Within DFT-PBE, AgGa2Li (space group Fm-3m) is found to have a density ρ of 6.298 g cm⁻³, a mean distance to the closest neighbouring atom of 2.792 Å, a cell length a of 6.448 Å and an average Ag-site bond length (8 nearest neighbors) of 2.792 Å. Within DFT (LDA), Cd2S3Sr (space group Cmmm) is found to have a DOS within ~0.2 eV of EF of 0.172 states/eV per atom. When TeZn (P63mc) is measured, the band gap is 2.3 eV (nanostructure, micro-photoluminescence of single nanowires at room temperature). Within DFT-PBE, wurtzite TeZn (space group P6_3mc) (under uniaxial strain of -3% in the [0001] direction, other dimensions fixed) is found to have a computed minimum vertical band gap of 1.333 eV. Within AM05+U, GdN2Y (space group P-6m2) (remark: doubtful: the gap is so narrow that the bands may be inverted) is found to have a conduction-band effective mass of 0.23 m_e.